Simulation summary

[BLYP] NbW (010) [Cmmm, #65], 11.4-Å-thick slab: work function Φ = 3.75 eV
[PBE] GeSi2N4 [Pm], neutral Ge vacancy (site 2 of 2), 28-atom cell (remark: doubtful): maximum local spin moment = 0.683 μB
[PW91] SnGeSeTe (010) [R3m, #160], 4.2-Å-thick slab: IP = 4.82 eV
[LDA] Hf2ZrSe6 [P-31m], sheet, 3 layers: calculated energy band gap = 0.27 eV
[PBEsol] rock-salt CdTe: cell length a = 6.003 Å, ρ = 7.371 g/cm3, mean nearest-neighbour distance = 3.001 Å, Te–neighbour distance averaged over the 6 closest atoms = 3.001 Å; vs experimental value: CdTe (cubic, F-43m): density 5.86 g/cm³
[SevenNet-0 (machine-learned potential)] Mg2ZnO3 [C2/c, #15], Zn-site Li, 1/6 substitution: substitution energy = -0.83 eV
[PBE] LaTaO4 [C2/m], (001) surface, 14.2 Å film: CBM depth below vacuum = 2.47 eV
[PBE] LaYNb2O8 [P2, #3]: ΔEf = -3.19 eV per atom
[HSE06] 2H-SiC [P63mc], (10-10) surface, 16.0 Å film, hydrogen-capped: calculated energy band gap = 3.45 eV; vs experimental value: bulk SiC (2H, P63mc): band gap 3.3 eV
[PBEsol] B1 ZnO (110), 4.5-Å-thick slab: calculated energy band gap = 0.00 eV; vs experimental value: bulk ZnO (phase not stated): band gap 3.37 eV (intrinsic ZnO)
[PBE] CoNi4Al5 [P4/m], (110) surface, 9.1 Å film: E_surf = 2.07 J m-2
[MACE-MPA-0 (machine-learned potential)] WGeSi (001) [Cmcm, #63], 11.6-Å-thick slab: E_surf = 1.48 J m-2
[HSE06] AlH3 (11-20) [R-3c, #167], 11.0-Å-thick slab: calculated minimum vertical band gap = 3.536 eV; vs experimental value: bulk AlH3 (R-3c): optical gap 3.72 eV (powder, UV-vis diffuse reflectance absorption edge)
[HSE06@PBE] ZnSnO3 (100) [C2/m, #12], 6.3-Å-thick slab: CBM depth below vacuum = 5.37 eV
[PBEsol] CoAuIn2 [Cmmm, #65]: DOS near EF (about ±0.4 eV) = 0.683 states/eV per atom, spin polarisation of the electronic states near the Fermi level = -38.66 %
[WC] CuO (101) [P4_2/mmc, #131], 10.3-Å-thick slab: E_surf = 0.95 J m-2
[PBE] TiTaSi2 [Immm, #71], neutral Ta vacancy defect, +1% biaxial strain in the (010) plane of the ordered structure, 32-atom supercell, referenced to the pure elements: formation enthalpy = 1.80 eV
[revPBE] Si4C3Ge [Cm], (010) surface, 8.0 Å film: CBM depth below vacuum = 4.06 eV
[HSE03] HfNI [R-3m, #166], sheet, 2-layer-thick film: IP = 5.40 eV
[PBE+D3(BJ)] ordered Mo0.5W0.5S2 [P-6m2, #187], neutral S vacancy defect (next to 3 Mo), simulation box of 24 atoms: mean radial displacement of the defect's first coordination shell (positive outward) = -0.026 Å, largest displacement of a host atom = 0.038 Å
[SCAN] wurtzite MgS, S-site As, doped with 6.25% arsenic: net magnetic moment of the simulation cell (spin only) = 1 μB, maximum local spin moment = 0.331 μB
[LDA] Au2InGa2 (0001) [P6_3/mmc, #194], 6.4-Å-thick slab (remark: doubtful: the k-mesh, or the interpolation on it, may be too coarse): work function Φ = 4.34 eV
[PBE] AgAu7 [Fm-3m], Pd substituting for Au (next to 2 Ag and 10 Au), 1 in 28: DOS near EF (about ±0.4 eV) = 0.290 states/eV per atom
[PBE] Sn4C3Ge (11-20) [P3m1, #156], 9.4-Å-thick slab: mean nearest-neighbour distance = 2.234 Å, extent of the slab's atomic coordinates along the surface normal = 9.428 Å, minimum nearest-neighbour distance = 2.061 Å